Simulation summary

When orthorhombic ordered Sn$_{0.25}$Ge$_{0.25}$Si$_{0.5}$O$_{2}$ in Cmm2, no. 35 is calculated with PBE0, the computed widest gap near the Fermi level is 5.127 eV and the computed gap between filled and empty levels is 5.127 eV. When rhombohedral ordered CaSe$_{0.5}$Te$_{0.5}$ in R$\bar{3}$m, no. 166 is calculated with optB88-vdW, the computed widest gap near the Fermi level is 1.805 eV and the computed gap between filled and empty levels is 1.805 eV. When P on the S site in trigonal Zn$_{3}$SSe$_{2}$ in P3m1, no. 156 (1/4 substitution) is calculated with HSE06, the computed widest gap near the Fermi level is 2.440 eV and the computed gap between filled and empty levels is 0.000 eV. We ran SCAN on a neutral O self-interstitial in tetragonal niobium oxyphosphate in P4/nmm, no. 129 (supercell of 28 atoms) and found that its computed widest gap near the Fermi level is 2.521 eV and its computed gap between filled and empty levels is 2.521 eV. We ran HSE06 on a neutral Se vacancy in rhombohedral ordered Sn$_{0.5}$Ge$_{0.5}$Se$_{0.5}$Te$_{0.5}$ in R3m, no. 160 (supercell of 28 atoms) and found that its computed widest gap near the Fermi level is 0.451 eV and its computed gap between filled and empty levels is 0.190 eV. We ran HSE06 on monoclinic ordered Ga$_{0.6}$Al$_{0.4}$P$_{0.6}$As$_{0.4}$ in Cm, no. 8 and found that its computed widest gap near the Fermi level is 2.146 eV and its computed gap between filled and empty levels is 2.146 eV. We ran BLYP on In3GaAl2P6 in P-4m2 and found that its computed widest gap near the Fermi level is 1.205 eV and its computed gap between filled and empty levels is 1.205 eV. When a sheet of In2SeS is calculated with HSE06, the computed widest gap near the Fermi level is 2.689 eV and the computed gap between filled and empty levels is 2.689 eV. When a neutral Na vacancy in rhombohedral ordered Na$_{0.5}$Li$_{0.5}$NbO$_{3}$ in R3, no. 146 (supercell of 40 atoms) is calculated with PBEsol (remark: doubtful: the moment doesn't fit the electron count, so bands are partly filled on this k-mesh), the computed widest gap near the Fermi level is 2.950 eV and the computed gap between filled and empty levels is 0.000 eV. As measured, undoped AlN (P63mc) has a band gap of 6.02 eV (298 K, direct). When Sn substituting for Al in wurtzite AlN in P63mc (1 in 18) is calculated with HSEsol, the computed widest gap near the Fermi level is 3.353 eV, the computed gap between filled and empty levels is 0.523 eV, the net spin moment of the cell is 0.981 μB and the largest spin moment on one atom is 0.193 μB. Measurements on unstrained Si (diamond, Fd-3m) find a band gap of 1.14 eV (298 K). When rhombohedral silicon in R$\bar{3}$m, no. 166 (at a (111) biaxial strain of +1%) is calculated with HSE06@PBE (remark: doubtful: the k-points may have missed a band edge, or a crossing of bands), the computed widest gap near the Fermi level is 1.159 eV and the computed gap between filled and empty levels is 1.159 eV. When a neutral Ti vacancy (site 1 of 3) in monoclinic ordered Zr$_{0.25}$Ti$_{0.75}$O$_{2}$ in P2, no. 3 (supercell of 24 atoms) is calculated with HSEsol (remark: doubtful), the computed widest gap near the Fermi level is 1.633 eV. We ran PBE+D3(BJ) on WMoS3Se in P3m1 and found that its computed widest gap near the Fermi level is 0.715 eV and its computed gap between filled and empty levels is 0.715 eV. In experiments on CuGaO2 (R-3m), the band gap is 2.55 eV (powder, optical absorption). We ran B3LYP on delafossite copper gallium oxide in R$\bar{3}$m, no. 166 and found that its computed widest gap near the Fermi level is 2.870 eV and its computed gap between filled and empty levels is 2.870 eV. We ran HSEsol on a neutral Ga vacancy in cubic ordered Ga$_{0.25}$In$_{0.75}$N in P$\bar{4}$3m, no. 215 (supercell of 32 atoms) and found that its computed widest gap near the Fermi level is 0.364 eV, its computed gap between filled and empty levels is 0.364 eV, its net spin moment of the cell is 3 μB and its largest spin moment on one atom is 0.574 μB. We ran HSE06@PBE on monoclinic lanthanum oxysulfide in C2/m, no. 12 (at a (10$\bar{1}$0) biaxial strain of +1.2%) and found that its computed widest gap near the Fermi level is 4.468 eV and its computed gap between filled and empty levels is 4.468 eV.